compound	space group	system	functional	remark	result	measured
AuSc3O6 (0 0 1)	P-1	atoms: as cut	HSE06, as a correction to r2SCAN	-	HSE06 ionization potential 5.17 eV; HSE06 electron affinity 1.60 eV	-
chalcopyrite CuGaS2	I-42d	(110) surface	HSE06, as a correction to r2SCAN+rVV10	-	HSE06 ionization potential 6.02 eV; depth of the HSE06 conduction band edge below the vacuum level at the most stable surface 3.69 eV	-
LiNbO3-type ZnSnO3	R3c	(11-20) surface	HSE06, as a correction to r2SCAN+rVV10	-	HSE06 ionization potential 8.66 eV; depth of the HSE06 conduction band edge below the vacuum level at the most stable surface 5.45 eV	-
ordered Ga1.5Al0.5O3 (12-32)	R-3	-	HSE06, as a correction to r2SCAN+rVV10	-	HSE06 ionization potential 7.92 eV; depth of the HSE06 conduction band edge below the vacuum level at the most stable surface 3.06 eV	-
BeCdSi2As4	I-4	(100) surface	HSE06, as a correction to r2SCAN	-	HSE06 ionization potential 5.34 eV; HSE06 electron affinity 3.54 eV	-
CaCd4O5 (0001)	P-6m2	-	HSE06, as a correction to r2SCAN+rVV10	-	HSE06 ionization potential 5.56 eV; HSE06 electron affinity 4.27 eV	-
CuGaSnS4 (1 1 0)	I-4	-	HSE06, as a correction to r2SCAN+rVV10	-	HSE06 ionization potential 6.51 eV; HSE06 electron affinity 4.20 eV	-
Ca2Al2O5 (dicalcium aluminate)	Ima2	(1 1 0) surface plane	HSE06, as a correction to r2SCAN+rVV10	about 2.2 eV more on a face of like energy	HSE06 ionization potential 4.79 eV; depth of the HSE06 conduction band edge below the vacuum level at the most stable surface -0.54 eV	-
Bi2SiO5 (bismuth metasilicate)	Cmc21	(3 1 0) surface plane	HSE06, as a correction to r2SCAN+rVV10	-	HSE06 ionization potential 7.31 eV; depth of the HSE06 conduction band edge below the vacuum level at the most stable surface 3.27 eV	-
MgZrN2 (0 0 1)	I41/amd	atoms: as cut	HSE06, as a correction to r2SCAN+rVV10	-	HSE06 ionization potential 4.62 eV; HSE06 electron affinity 3.04 eV	-
LiMgInO3	Imm2	(010) surface	HSE06, as a correction to r2SCAN+rVV10	-	HSE06 ionization potential 6.24 eV; HSE06 electron affinity 1.97 eV	-
Cu2ZnSiTeSe3 (0 2 3)	P1	-	HSE06, as a correction to r2SCAN+rVV10	-	HSE06 ionization potential 5.79 eV; HSE06 electron affinity 3.82 eV	-
Ca2V3O8 (1 0 0)	C2/m	against: GaAs	HSE06, as a correction to r2SCAN+rVV10	-	HSE06 ionization potential 3.36 eV; HSE06 electron affinity 0.95 eV	-
orthorhombic neodymium sesquisulfide (0 1 3)	-	-	HSE06, as a correction to r2SCAN+rVV10	about 1.7 eV more on a face of like energy; 4f levels left out	HSE06 ionization potential 5.17 eV; HSE06 electron affinity 4.01 eV	-
CdGaSbS (0 1 0)	Pca21	-	HSE06, as a correction to r2SCAN+rVV10	-	HSE06 ionization potential 5.19 eV; depth of the HSE06 conduction band edge below the vacuum level at the most stable surface 3.79 eV	-
NaGdTiO4 (1 0 0)	Pbcm	-	HSE06, as a correction to r2SCAN+U+rVV10	the crystal distorts in a learned potential	HSE06 ionization potential 5.77 eV; depth of the HSE06 conduction band edge below the vacuum level at the most stable surface 1.53 eV	-
GaP (gallium(III) phosphide)	-	(1 1 0) surface plane	HSE06, as a correction to r2SCAN+rVV10	-	HSE06 ionization potential 5.74 eV; HSE06 electron affinity 3.49 eV	ionisation energy = 6.01 eV ((110) face), electron affinity = 3.74 eV ((110) face, photoemission ionisation energy less the band gap)
BaCdAsH (1 0 2)	P4/nmm	-	HSE06, as a correction to r2SCAN+rVV10	-	HSE06 ionization potential 3.91 eV; depth of the HSE06 conduction band edge below the vacuum level at the most stable surface 2.60 eV	-
ZnGa2SiAs4 (1 1 0)	I-42m	-	HSE06, as a correction to r2SCAN+rVV10	-	HSE06 ionization potential 5.38 eV; depth of the HSE06 conduction band edge below the vacuum level at the most stable surface 3.66 eV	-
Pb3SnTe4 (1 1 0)	P4/mmm	atoms: as cut	HSE06, as a correction to r2SCAN+rVV10	-	HSE06 ionization potential 4.11 eV; HSE06 electron affinity 3.61 eV	-
Ti2V4O9	P-3c1	(01-12) surface	HSE06, as a correction to r2SCAN+rVV10	-	HSE06 ionization potential 4.29 eV; depth of the HSE06 conduction band edge below the vacuum level at the most stable surface 2.80 eV	-
BaZnTe2O7 (0 1 0)	Ama2	-	HSE06, as a correction to r2SCAN+rVV10	-	HSE06 ionization potential 5.82 eV; depth of the HSE06 conduction band edge below the vacuum level at the most stable surface 2.03 eV	-
Ca3Al2O6	R-3m	(01-12) surface, atoms: as cut	HSE06, as a correction to r2SCAN	-	HSE06 ionization potential 5.29 eV; HSE06 electron affinity 0.59 eV	-
CdIn4Sb4Se (3 0 -2)	Cm	-	HSE06, as a correction to r2SCAN+rVV10	-	HSE06 ionization potential 4.94 eV; depth of the HSE06 conduction band edge below the vacuum level at the most stable surface 4.28 eV	-